Computed values

With PBEsol, we obtain for rhombohedral Al$_{2}$GaIn$_{2}$N$_{5}$ in R3m, #160 (+2% uniaxial deformation along [1$\bar{1}$00]) an E$_{strain}$ of 3.334 meV atom⁻¹ and a σ (uniaxial, tension positive) of 4.280 GPa.
Calculations on trigonal Al$_{2}$AsInP$_{2}$ in P3m1, #156 with B1WC yield a computed E$_{g}$ (direct) of 1.972 eV.
With HSE06, we obtain for orthorhombic Ge$_{2}$Ru in Pnnm, #58 a formation energy per atom of -0.18 eV/atom.
Calculations on tetragonal Ba$_{5}$SrZn$_{2}$ in I4/mmm, #139 with PET-MAD-S 1.6 (machine-learned potential) yield a formation energy per atom of -0.10 eV/atom.
With PET-OMAD-S (machine-learned potential), we obtain for orthorhombic Al$_{6}$As$_{5}$P in C222, #21 a modulus of rigidity (Hill average) of 36.92 GPa, a Young's modulus (Voigt–Reuss–Hill average) of 94.15 GPa, a Poisson's ratio from the Hill-averaged bulk and shear moduli of 0.275, an empirically estimated Vickers hardness of 5.575 GPa, a polycrystalline longitudinal sound velocity of 5.833 km s⁻¹ and a shear sound speed (polycrystalline) of 3.250 km s⁻¹.
With r2SCAN, we obtain for NiAs-type CuSn ((0001) in-plane biaxial strain of +2%, no out-of-plane cell relaxation) a mean nearest-neighbour distance of 2.623 Å, a distance from tin to the closest atom in its first coordination shell of 2.740 Å and a largest Sn–ligand distance in the first coordination shell of 2.740 Å.
Calculations on trigonal AuGeSb in P3m1, #156 (at the lattice parameters of AuGeAs) with LDA yield a computed energy band gap of 0.00 eV.
Calculations on trigonal Al$_{2}$C in P$\bar{3}$m1, #164 with PBEsol yield an electrical resistivity at 300 K of 12.6 μΩ cm.
With r2SCAN, we obtain for Hg4TeS3 in P-43m a formation energy per atom of -0.17 eV/atom.
With PBEsol, we obtain for trigonal AlAs$_{2}$B$_{3}$P$_{2}$ in P3m1, #156 a lowest optical phonon frequency at Γ (imaginary shown as negative) of 63.49 cm⁻¹.
With PBEsol, we obtain for orthorhombic Cu$_{3}$S$_{2}$TaTe$_{2}$ in Cmm2, #35 (remark: without LO-TO splitting) a top zone-centre optical mode of 403 cm⁻¹.
Calculations on cubic Cl$_{3}$MgRb (biaxial ε$_{∥}$ = +1%, (110) plane) with r2SCAN+D4 yield a volume of 25.2 Å3/atom. Experiment gives unstrained Cl3MgRb (P63/mmc) a volume of 25.54 Å³/atom (diffraction).